DFT results

compound, symmetry, case, functional, remark, result, experiment
CS2, P42/mnm, +2.25% biaxial strain in the (001) plane, r2SCAN+D3(BJ), doubtful, electron effective mass 1.45 m₀, -
AgAl3Mn2, "P4/mmm, No. 123", uniaxial strain ∥ [001]: -3%, PBEsol, -, average volume per atom 13.6 Å³ per atom, -
S2Se2Sn5Te, "R3m, No. 160", at a pressure of 1 GPa, PBEsol, -, lattice constant a 4.178 angstrom; lattice parameter c 50.89 angstrom; ρ 6.109 g/cc; mean NN distance 2.925 angstrom; shortest Sn–X distance (X in the first shell) 2.872 angstrom; distance from Sn to its farthest first-shell neighbor 3.098 angstrom, -
Al2Co3Ga2Mn, "P4/mmm, No. 123", "ordering with P4/mmm symmetry, 25% of pairs unlike", PBEsol, -, average volume per atom 11.7 Å³ per atom, -
C9H5N, P-1, -1.5% biaxial strain in the (001) plane, rVV10, -, average volume per atom 10.6 Å³ per atom, "unstrained C9H5N (P-1): volume 11.28 Å³/atom (120 K, diffraction)"
TaCoNi2Si5, Imm2, -, SOGGA11, -, density of states N(E) averaged over approximately EF ± 0.2 eV 0.350 states/eV per atom, -
AlCuMg2Se4, "I-42m, No. 121", -, r2SCAN, -, elastic stiffness constant C13 50.15 GPa; elastic stiffness constant C33 80.91 GPa; elastic stiffness constant C44 29.79 GPa; νH 0.332; polycrystalline longitudinal elastic wave velocity vl 4.739 km/s; transverse sound velocity vt of the polycrystalline aggregate 2.378 km/s, -
SSc2, "P6_3mc, No. 186", -, MS0, -, average volume per atom 20.9 Å³ per atom, -
PNO2Cl6, C2/m, -, r2SCAN+D3(BJ), doubtful: it includes the strain energy of another functional's geometry, E_f -0.45 eV per atom, -
C14H12O8S4, "P-1, No. 2", at a pressure of 1.5 GPa, HSE06+D3(BJ), -, computed energy band gap 1.45 eV, -
alpha-Ga2O3, R-3c, -1.2% biaxial strain in the (10-10) plane, PBEsol, -, average volume per atom 9.6 Å³ per atom, "unstrained Ga2O3 (C2/m): volume 10.44 Å³/atom (273 K, diffraction)"
In8P4As3Sb, P3m1, -, MACE-MPA-0 (machine-learned potential), -, G_VRH 22.76 GPa; isotropic Young's modulus in the Voigt–Reuss–Hill (VRH) scheme 60.12 GPa; elastic stiffness constant C11 86.53 GPa; elastic stiffness constant C12 46.42 GPa; elastic stiffness constant C13 33.15 GPa; elastic stiffness constant C33 104.8 GPa, -
Au4W, "I4/mmm, No. 139", -, r2SCAN, -, computed energy band gap 0.00 eV, -
Ba2PrRuO6, P4/mmm, "+4.5% uniaxial strain along [100], other dimensions held", PBEsol, -, highest spin moment of any atom 1.220 Bohr magnetons; uniaxial stress σ (positive in tension) 9.736 GPa, "unstrained Ba2PrRuO6 (P21/c): ordered moment 2.2 μB (for Pr, give or take 0.1, at 7 K, by neutron diffraction)"
MgVO3, Cmcm, -1% biaxial strain in the (010) plane, r2SCAN, -, reflectance (589 nm) 14.77 %; 589 nm refractive index 2.226; optical constant k at λ = 589 nm 0.200; 193 nm refractive index 1.924; optical constant k at λ = 193 nm 0.939, -
SeO2 (selenious anhydride), "Fm-3m, No. 225", -, MACE-MPA-0+D3(BJ) (machine-learned potential), -, bulk modulus 149 GPa, -